Task: estimate the PBEsol result for the (10-10) surface of Cs2ScCoBr6 (P-3m1) (6.6 Å film).
Answer: maximum site-projected spin moment 1.859 μ_B

Task: estimate the PBEsol result for Rb₄IrO₄ (010) (#12) (d_slab = 6.5 Å) (remark: doubtful: two programs disagree under PBEsol).
Answer: maximum site-projected spin moment 1.236 μ_B

Q: What does r2SCAN give for a Re-for-W substitution (ReW) in LuWO₄ (#13) (substitution level 1/4) (remark: doubtful: differences from other cells or methods may come from unequal k-meshes, smearings or other settings)?
A: The maximum site-projected spin moment is 1.555 μ_B.

Task: estimate the r2SCAN result for TaMn4Zn (F-43m) (remark: doubtful).
Answer: maximum site-projected spin moment 1.020 μ_B

In experiments on Cu2MnGeS4 (Pmn21), the ordered moment is 4.3 μB (for Mn, neutron diffraction).
Q: What does r2SCAN give for orthorhombic Cu₂MnGeS₄?
A: The maximum site-projected spin moment is 4.306 μ_B.

Q: What does HISS give for a freestanding sheet of Cr₂Te₂BrI (#25) (1L nanosheet)?
A: The maximum site-projected spin moment is 3.387 μ_B.

Q: What does r2SCAN give for H2CuSeO5 (P-1)?
A: The maximum site-projected spin moment is 0.732 μ_B.

Q: What does HISS give for a N-for-O substitution (NO) (site 1 of 2) in Ba₂SrO₃ (#70) (substitution level 1/12) (remark: doubtful: differences from other cells or methods may come from unequal k-meshes, smearings or other settings)?
A: The maximum site-projected spin moment is 0.861 μ_B.

Task: estimate the HISS result for MoTlOI₄ (#5) (remark: not the ground state).
Answer: maximum site-projected spin moment 0.532 μ_B

Task: estimate the PBEsol result for Ca₂VO₄ (010) (#55) (d_slab = 4.6 Å).
Answer: maximum site-projected spin moment 0.833 μ_B

Experiment gives Co3O4 (Fd-3m) an ordered moment of 3.02 μB (normal spinel, for Co).
Task: estimate the r2SCAN result for Co3O4 (Fd-3m) (remark: doubtful: the moment doesn't fit the electron count, so bands are partly filled on this k-mesh).
Answer: maximum site-projected spin moment 2.694 μ_B

Q: What does LAK give for K₃ReH₆ (#225)?
A: The maximum site-projected spin moment is 2.088 μ_B.

Experiment gives Bi2CuO4 (P4/ncc) an ordered moment of 0.93 μB (for Cu, 1.5 K, neutron powder diffraction).
Task: estimate the N12 result for Bi₂CuO₄ (#130) (remark: not the ground state).
Answer: maximum site-projected spin moment 0.496 μ_B

Q: What does PBEsol give for Ag₂MnF₆ (#12)?
A: The maximum site-projected spin moment is 2.554 μ_B.

Task: estimate the TASK result for BaMnPtO₆ (112̄0) (#149) (d_slab = 10.2 Å).
Answer: maximum site-projected spin moment 2.982 μ_B

Task: estimate the HSE06 result for Ni₃Fe (0001) (#194) (d_slab = 8.0 Å).
Answer: maximum site-projected spin moment 3.476 μ_B